First-principles data

1. Gd2O3 in P-4m2: SevenNet-l3i5 (machine-learned potential) volume per atom 16.6 Å³ per atom [experiment: Gd2O3 (Ia-3): volume = 15.70 Å³/atom (diffraction)]
2. AlGa3N4 in Cc: GFN1-xTB (tight binding) volume per atom 12.8 Å³ per atom
3. CuO in P63/mmc, at 0.5 GPa: PBE+D3(BJ) volume per atom 12.4 Å³ per atom [experiment: CuO (C2/c) at ambient pressure: volume = 10.13 Å³/atom (diffraction)]
4. PtCoOSe in #160: PET-OMAD-S (machine-learned potential) volume per atom 13.3 Å³ per atom
5. CoFe in #166: PBEsol volume per atom 10.8 Å³ per atom [experiment: CoFe (Pm-3m): volume = 11.66 Å³/atom (diffraction)]
6. Li5HfNAs2 in P4/mmm: MACE-MPA-0 (machine-learned potential) volume per atom 14.7 Å³ per atom
7. LuTaO4 in #109: SevenNet-0 (machine-learned potential) volume per atom 12.9 Å³ per atom [experiment: LuTaO4 (P2/c): volume = 11.92 Å³/atom (diffraction)]
8. MgNi4PbSi2 in P-6m2: PBEsol volume per atom 13.6 Å³ per atom
9. Ba3ZrTi2O9 in #25, -1.6% [010] uniaxial strain: PET-OMat-S (machine-learned potential) volume per atom 14.0 Å³ per atom
10. A15 Cr3Ir: LDA (remark: doubtful) volume per atom 11.9 Å³ per atom [experiment: volume = 12.71 Å³/atom (diffraction)]
11. TiSn3O8 in #42, at 3 gigapascals: MACE-MPA-0 (machine-learned potential) volume per atom 27.2 Å³ per atom
12. PbTiO3 in #38, biaxial ε_∥ = -1%, (100) plane: MACE-MPA-0 (machine-learned potential) volume per atom 12.9 Å³ per atom [experiment: unstrained PbTiO3 (P4mm): volume = 12.62 Å³/atom (298 K, diffraction)]